{"formula": "MgCoO2", "sg": "Pmn2_1, No. 31", "case": "+2% equibiaxial strain in (010)", "xc": "HSE03", "largest spin moment on one atom [μB]": 2.667}
{"formula": "Nb4SiSe4", "case": "sheet", "xc": "PBE0@PBE", "remark": "doubtful: the step to a band edge, which was taken from another method's bands, may not hold here", "electron affinity [eV]": 4.82}
{"formula": "TiTaSiGe", "sg": "Pmmn, No. 59", "xc": "r2SCAN", "longest distance from Si to its first shell of neighbours [Å]": 2.971}
{"formula": "ZrHfS3Se", "sg": "P3m1, No. 156", "xc": "LDA", "mean electron mass [m_e]": 0.54}
{"formula": "Na3As", "sg": "Fm-3m", "experiment": "Na3As (P63/mmc): volume 25.17 Å³/atom (diffraction)", "xc": "PBE", "volume [Å³/atom]": 23.1}
{"formula": "PbCdSeTe", "sg": "R3m", "case": "+1.6% uniaxial strain along [0001], other dimensions held", "xc": "r2SCAN", "mean distance to the nearest neighbour [Å]": 3.000}
{"formula": "Mn2SbPSe6", "sg": "R3", "case": "+2.4% biaxial strain in the (0001) plane, other dimensions held", "xc": "rVV10", "net moment [μB/atom]": 0.80}
{"formula": "AgBiO2", "sg": "P4mm, No. 99", "xc": "PBE0@PBE", "remark": "doubtful: the step to a band edge, which was taken from another method's bands, may not hold here", "calculated band gap [eV]": 1.77}